Simulation summary

| compound | symmetry | case | method | remark | result | expt. |
|---|---|---|---|---|---|---|
| InNH5OF4 | P-1 | neutral hydrogen vacancy (V_{H}) (site 2 of 5), 24-atom supercell, elemental reference states | HSE06 hybrid DFT | doubtful: it includes the strain energy of another functional's geometry | formation energy 3.48 eV | - |
| Ag-Cu-Al compound Ag4Cu3Al | R3m | - | DFT-LDA | doubtful: it includes the strain energy of another functional's geometry | formation energy 0.08 eV/atom | - |
| Hf2TiS2Se4 | C2/m | 2D form, 1L | HSE06+D3 | - | ionization energy 6.05 eV | - |
| MgGa2 | - | (0001) film, about 10 Å thick, with Al for the outermost Ga | HSE06 hybrid DFT | - | work function 4.40 eV | - |
| Ni-Al compound NiAl4 | I4/mmm | neutral nickel vacancy (V_{Ni}), 45-site supercell, μ_Al at the Al-rich limit | HSE06 hybrid DFT | doubtful: it includes the strain energy of another functional's geometry | formation energy 0.07 eV | - |
| MgSn3O4 | C2/m | sheet, 2 layers | rev-vdW-DF2 | - | electron affinity 3.19 eV | - |
| Y-Rh-Ni-In compound Y3Rh2NiIn3 | P-62m | (10-10) facet, t_film = 6.4 Å | HISS | - | work function 3.21 eV | - |
| Sc5Ru4Pt | P4/mmm | (101) surface, 6.2 Å film | DFT (PBEsol) | - | surface energy 2.36 J/m2 | - |
| lanthanum iron cobalt boride LaFeCoB2 | I-4m2 | - | BEEF-vdW | - | volume 13.5 Å³/atom | - |
| Zr6AlAs2 | - | (10-10) film, about 13 Å thick (on the ordered crystal's own axes) | HISS | - | calculated band gap 0.00 eV | - |
| FrICl2 | R-3m | - | PET-MAD-S 1.6+D3(BJ) (machine-learned potential) | - | shear modulus (Hill average) 10.69 GPa; Young's modulus (Hill average) 27.71 GPa; elastic constant C11 37.51 GPa; elastic constant C12 16.69 GPa; elastic constant C13 10.83 GPa; elastic constant C33 53.02 GPa | - |
| hafnium titanium tin sulfide HfTiSnS6 | Cm | 2D form, 3-layer slab | rVV10 | doubtful | ionization energy 6.60 eV | - |
| GaAl2P2Sb (010) surface | Cm | t_film = 6.0 Å | MACE-MPA-0 (machine-learned potential) | - | surface energy 0.62 J/m2 | - |
| Hf-Pt-In compound Hf6PtIn2 | P-62m | neutral hafnium vacancy (V_{Hf}) (13-fold site), 27-atom simulation cell | HSE06 hybrid DFT | - | density of states within about 0.4 eV of the Fermi level 0.579 states/eV per atom | - |
| iridium oxide IrO2 | P42/mnm | (100) facet, t_film = 6.7 Å | DFT-LDA | doubtful: the cells may differ in a second way, such as a distortion that only some of them made, so their differences needn't come from the stated change | density of states within about 0.2 eV of the Fermi level 0.788 states/eV per atom | - |
| zirconium iron nickel silicide ZrFeNiSi2 | I-4m2 | - | HSE06 hybrid DFT | - | calculated band gap 0.00 eV | - |
| Rb2VF2Br4 (100) surface | I4/mmm | t_film = 11.2 Å | r2SCAN meta-GGA | - | electron affinity 5.68 eV | - |
| TaSiTe | P4/nmm | 2D form, 3-layer slab | MS-PBEl | - | work function 4.19 eV | - |
| Ta2Mn3Ni | P63/mmc | - | HSEsol | - | density of states within about 0.4 eV of the Fermi level 0.569 states/eV per atom | - |
| Co2NiCu5 | Pmm2 | neutral Co-on-Cu antisite (site 4 of 5), 32-atom cell, from the pure elements | r2SCAN meta-GGA | - | formation energy 0.29 eV | - |
| Nb-Mo compound NbMo3 | Immm | - | BLYP | - | density of states within about 0.4 eV of the Fermi level 0.568 states/eV per atom | - |
| niobium iron palladium antimonide Nb8Fe2PdSb4 | C2 | substitutional hafnium impurity at the niobium site (Hf_{Nb}), 1 of 16 replaced | optB88-vdW | doubtful: it includes the strain energy of another functional's geometry | substitution energy -0.54 eV | - |
| Ti-Pt compound Ti2Pt3 | Cmcm | (001) facet, t_film = 4.6 Å | r2SCAN+SOC | doubtful: it includes the strain energy of another functional's geometry | surface energy 1.64 J/m2 | - |
| copper chromium gallium oxide Cu2CrGaO4 | C2/m | substitutional cadmium impurity at the copper site (Cd_{Cu}), 1 of 8 replaced | HSE06 hybrid DFT | - | calculated widest gap near the Fermi level 1.501 eV; calculated gap between filled and empty levels 0.532 eV; net spin moment of the cell 1 μB; largest spin moment on one atom 2.614 μB | CuGa0.5Cr0.5O2 (alloy, rhombohedral delafossite, R-3m): band gap 2.79 eV (film, 300 K, UV-Vis transmittance) |
| ThOI2 | R3m | neutral iodine vacancy (V_{I}) (site 2 of 2), 28-atom simulation cell | r2SCAN+D3(BJ) | - | mean outward shift of the defect site's first shell of neighbours -0.037 Å; largest shift of a host atom 0.212 Å | - |
| palladium zinc arsenide Pd8Zn2As | Immm | - | DFT (PBEsol) | - | density of states within about 0.4 eV of the Fermi level 0.479 states/eV per atom | - |
| ScRhAu2 | P4/mmm | Hf substituting for Sc, 1 in 8 | HSE06 hybrid DFT | - | density of states within about 0.4 eV of the Fermi level 0.172 states/eV per atom | - |
| AlSiO3 | - | (10-10)-oriented film, thickness: approx. 8 Å, indexing: ordered cell, substitution: Te for outermost O | mBEEF | - | calculated smallest direct gap 1.355 eV | - |
| Ca4PtAu | C2/c | (001) surface, 8.2 Å film | r2SCAN meta-GGA | - | mean distance to the nearest neighbour 2.880 Å; distance between the film's outermost nuclei 6.394 Å; shortest distance between two atoms 2.753 Å | - |
| zirconium molybdenum oxide ZrMoO4 | I41/amd | substitutional hafnium impurity at the zirconium site (Hf_{Zr}), 1 of 4 replaced | PBEsol+U | - | net spin moment of the cell 8 μB; largest spin moment on one atom 1.886 μB | - |
| L21 TaCo2Al (110) surface | - | t_film = 4.2 Å | DFT-LDA | - | calculated band gap 0.00 eV | - |
| potassium lanthanum sulfide KLaS2 | R-3m | - | SevenNet-0 (machine-learned potential) | - | formation energy -1.93 eV/atom | - |